Calculated properties

Formula  Symmetry  Case  observed  Functional  Remark  Result
monoclinic Gd2O3  C2/m, monoclinic  -3.6% biaxial strain in the (001) plane, other dimensions held  -  rigid-ion Morse (force field)  -  energy relative to the unstrained structure 31.40 meV per atom; mean in-plane stress σ∥ (positive = tensile) -10.46 GPa
HfTiMo2CN3  P3m1, trigonal  +1.2% uniaxial strain along [1-100]  -  GGA-PBE  -  density of states within about 0.2 eV of the Fermi energy 0.688 states/eV per atom; energy relative to the unstrained structure 1.450 meV per atom; uniaxial stress σ (positive in tension) 3.663 GPa
GaAlSb2  R3m, rhombohedral  -  -  r²SCAN  -  V/N 29.2 Å3/atom
HfTa2WC4  R3m, rhombohedral  -  -  MACE-MPA-0 (machine-learned potential)  -  compression modulus 360 GPa
Pb2ZnCl6  I4/mmm, tetragonal  -  -  DFT-LDA  -  calculated Eg (direct) 3.001 eV
high-temperature clinoenstatite (MgSiO3)  C2/c  -  MgSiO3 (enstatite, Pbca): band gap = 8.8 eV (300 K, normal-incidence specular reflectance)  HSE06@PBE  -  calculated Eg (direct) 6.667 eV
InPbS  R-3m, rhombohedral  -  -  DFT-LDA  without LO-TO splitting  maximum zone-center phonon frequency (no LO-TO splitting) 301 cm⁻¹
SrTiO3  P4mm, tetragonal  -  SrTiO3 (perovskite): band gap = 3.2 eV (indirect, approximate)  r²SCANh  -  calculated bandgap 3.08 eV
CdZnO2  Cmmm, orthorhombic  -  -  GGA-PBE  -  Hill-averaged shear modulus GH 23.27 GPa; isotropic Young's modulus in the Voigt–Reuss–Hill (VRH) scheme 64.81 GPa; VRH Poisson's ratio 0.393; polycrystalline longitudinal sound velocity 4.806 km s⁻¹; shear sound speed (polycrystalline) 2.021 km s⁻¹; elastic Debye temperature θD 274.2 K
HfAgGa2  P4/mmm, tetragonal  +1.5% biaxial strain in the (001) plane  -  r²SCAN  -  density of states within about 0.2 eV of the Fermi energy 0.303 states/eV per atom; average band velocity magnitude at EF 7.576 10⁵ m/s; energy relative to the unstrained structure 4.544 meV per atom; mean in-plane stress σ∥ (positive = tensile) 2.744 GPa
SnPt4Se10  -  sheet, +2% biaxial strain in its plane  -  GFN1-xTB (tight binding)  -  energy relative to the unstrained structure 7.085 meV per atom; mean normal membrane stress (tension positive) 1.392 N/m
GaS  -  sheet  -  optB88-vdW  -  conduction band minimum below the vacuum level 4.06 eV
Ta3VO10  Pm, monoclinic  at 15 GPa  -  MACE-MPA-0 (machine-learned potential)  -  V/N 12.8 Å3/atom
Cs2LiIrC6N6  Fm-3m, cubic  +3.6% biaxial strain in the (001) plane, other dimensions held  -  GGA-PBEsol  -  energy relative to the unstrained structure 7.165 meV per atom; mean in-plane stress σ∥ (positive = tensile) 1.595 GPa
B2 CoAl  -  -  -  DFT-LDA  -  V/N 10.9 Å3/atom
Ca2ZrPbO6  P4/mmm  -  -  DFT-LDA  -  effective mass of electrons 0.33 m₀
BaCaZr2O6  P4/mmm, tetragonal  -  -  DFT-LDA  -  V/N 13.8 Å3/atom
InAlPSb  Pmm2, orthorhombic  -  -  GGA-PBE  -  mass density 4.373 g cm⁻³; avg. NN distance rNN 2.550 Å; unit-cell edge length a 4.246 Å; lattice parameter b 4.323 Å; unit-cell edge length c 6.093 Å; mean distance d_avg of the 4 nearest atoms from the In site 2.706 Å
w-BN  P63mc, hexagonal  -  a = 2.55, c = 4.215 Å (wurtzite (B4), X-ray powder diffraction), density = 3.47 g/cm³ (wurtzite, calculated from X-ray data)  GGA-PBEsol  -  unit-cell edge length a 2.542 Å; unit-cell edge length c 4.205 Å; mass density 3.502 g cm⁻³; avg. NN distance rNN 1.560 Å; shortest N–neighbor distance in the first coordination shell 1.560 Å; maximum distance from N to its first-shell neighbors 1.575 Å
L10 NiFe  -  -  -  r²SCAN  -  lowest optical-branch frequency at the BZ center (negative for an imaginary mode) 211.6 cm⁻¹
MgGeNP  P3m1, trigonal  +2% uniaxial strain along [11-20]  -  GGA-PBEsol  -  static εr 11.4
HgMgSeTe  R3m, rhombohedral  -  -  AM05  -  formation energy from the elements -0.59 eV/atom
LaIrGe  I41md, tetragonal  -  -  GGA-PBE  -  density of states within about 0.2 eV of the Fermi energy 0.524 states/eV per atom
BiSbSe3  -  sheet, +1% biaxial strain in its plane  -  HSE  -  calculated Eg (direct) 1.458 eV
HfNbO4  I41/a, tetragonal  -  -  r²SCAN  doubtful  density of states within about 0.4 eV of the Fermi energy 0.603 states/eV per atom
WS3  P4/mbm  -  -  r²SCAN  doubtful: it includes the strain energy of another functional's geometry  energy per atom referenced to the P6/mmm structure -216.6 meV per atom
Li2WO4  Fd-3m  -2.4% biaxial strain in the (001) plane  -  HSE06@PBE  -  calculated Eg (direct) 6.435 eV
GeBi2Te4  -  sheet, +2% biaxial strain in its plane  -  r²SCAN  -  energy relative to the unstrained structure 6.068 meV per atom; mean normal membrane stress (tension positive) 1.996 N/m
GeSi3O8  P-4, tetragonal  -  -  GLLB-SC  doubtful  hole conductivity effective mass (directional harmonic mean) 6.914 m₀
CsCl-type RuAl  -  -  bulk modulus = 208 GPa  AM05  -  compression modulus 223 GPa
Zr4GeBi7  Pm, monoclinic  -  -  PET-MAD-S 1.6 (machine-learned potential)  -  Hill-averaged shear modulus GH 40.40 GPa; isotropic Young's modulus in the Voigt–Reuss–Hill (VRH) scheme 102.9 GPa; VRH Poisson's ratio 0.274; polycrystalline longitudinal sound velocity 3.567 km s⁻¹; shear sound speed (polycrystalline) 1.991 km s⁻¹; elastic Debye temperature θD 223.3 K
ZnTe  R3m  -  ZnTe (F-43m): volume = 28.22 Å³/atom (diffraction)  CHGNet 0.3.0 (machine-learned potential)  -  V/N 29.7 Å3/atom